Q: What does TPSSh give for arsenopyrite (FeAsS) (at 3 GPa)?
A: The calculated energy gap is 1.30 eV.
In experiments on FeAsS (P21/c) at ambient pressure, the band gap is 0.78 eV.

Q: What does SCAN+rVV10 give for YAg4Al (No. 216) (on the lattice of YAg4In)?
A: The calculated energy gap is 0.00 eV.

Q: What does TASK give for Ba2LaRuO6 (No. 2) (remark: not the ground state)?
A: The calculated energy gap is 1.31 eV.

Task: estimate the B3LYP result for In2C3N6 (C2/m) (+3% uniaxial strain along [100], other dimensions held).
Answer: calculated energy gap 2.50 eV

Task: estimate the HSE06 result for InGa5P6 (No. 115).
Answer: calculated energy gap 2.20 eV

Task: estimate the LAK result for LiIn2BiS2 (I-4m2).
Answer: calculated energy gap 0.00 eV

Q: What does HSE06 give for Co2CuAl2 (Cm)?
A: The calculated energy gap is 0.00 eV.

Task: estimate the PBEsol result for ordered In1.5Al0.5SbTe3 (No. 12).
Answer: calculated energy gap 0.00 eV

Q: What does PBEsol give for Ag2POF5 (No. 44) (remark: doubtful: two programs disagree under PBEsol)?
A: The calculated energy gap is 1.91 eV.

Q: What does HISS give for Au8MnCu3 (No. 12)?
A: The calculated energy gap is 0.00 eV.

Q: What does HSE06 give for LiAgSe (No. 216) (on the lattice of LiAgTe)?
A: The calculated energy gap is 0.28 eV.

Q: What does HSE06 give for zinc-blende CdTe (F-43m) (+1.6% uniaxial strain along [110])?
A: The calculated energy gap is 1.45 eV.
In the lab, unstrained CdTe (F-43m) shows a band gap of 1.49 eV (300 K).

Task: estimate the TASK result for Ca3Sr3As4P2 (P-62m) (on the lattice of Ba3Sr3As4P2).
Answer: calculated energy gap 0.57 eV

Q: What does evGW@r²SCAN give for double perovskite Ba2YSbO6 (Fm-3m)?
A: The calculated energy gap is 6.79 eV.

Q: What does MGGAC give for ordered Al0.25In0.75P (No. 215) (-1% uniaxial strain along [111])?
A: The calculated energy gap is 2.33 eV.
Experiment gives Al0.25In0.75P (alloy, P63mc) a band gap of 2.05 eV (nanostructure, 300 K, cathodoluminescence).

Task: estimate the LDA (VWN) result for PdTl2F6 (No. 225).
Answer: calculated energy gap 1.57 eV

Task: estimate the HSE06 result for Sr2CaMg6N6 (No. 162).
Answer: calculated energy gap 2.97 eV

Task: estimate the HSE06 result for full-Heusler Ba2AuSb.
Answer: calculated energy gap 1.01 eV

Q: What does r²SCAN+SOC give for V2Nb5 (No. 166)?
A: The calculated energy gap is 0.00 eV.

Q: What does GW (G0W0@r²SCAN) give for cubic Hf3N4 (+3% uniaxial strain along [110])?
A: The calculated energy gap is 1.61 eV.
In the lab, unstrained Hf3N4 (cubic Th3P4 type, I-43d) shows a band gap of 1.8 eV (nearly direct; spectroscopy combined with theory, soft X-ray spectroscopy).

Task: estimate the TASK result for AuPO4 (No. 15).
Answer: calculated energy gap 2.31 eV

Task: estimate the HISS result for InGa3P3As (R3m).
Answer: calculated energy gap 2.12 eV

Q: What does LC-ωPBE give for GaVO4 (No. 63)?
A: The calculated energy gap is 10.30 eV.

Q: What does HSE06 give for SrZn2InGa (No. 107)?
A: The calculated energy gap is 0.00 eV.

Task: estimate the HISS result for Sc2Nb2O7 (No. 12) (remark: doubtful).
Answer: calculated energy gap 0.98 eV

Q: What does HSE06 give for ScTiIr (P-62m)?
A: The calculated energy gap is 0.00 eV.

Task: estimate the SCAN0 result for HgSe (No. 154) (-1.5% uniaxial strain along [1-100]).
Answer: calculated energy gap 2.87 eV
As measured, unstrained HgSe (F-43m) has a band gap of 0.0 eV (zero-gap material).

Q: What does r2SCAN give for LiO (No. 189) (at 9 GPa)?
A: The calculated energy gap is 2.53 eV.
When LiO (P63/mmc) at ambient pressure is measured, the optical gap is 3.0 eV (powder, 295 K, UV/Vis diffuse reflectance).

Q: What does AM05 give for ordered Mg0.25Cd0.25Hg0.5S (No. 6)?
A: The calculated energy gap is 0.75 eV.

Q: What does r2SCAN give for Sc5Co4Ni (No. 123) (+0.8% uniaxial strain along [100])?
A: The calculated energy gap is 0.00 eV.

Task: estimate the HSE06 result for MgCu5 (No. 65) (on the lattice of MgNi5).
Answer: calculated energy gap 0.00 eV

Q: What does HSE06 give for CdO (No. 160) (+2% uniaxial strain along [0001], other dimensions held)?
A: The calculated energy gap is 1.05 eV.
Experiment gives unstrained CdO (Fm-3m) an optical gap of 2.5 eV (direct).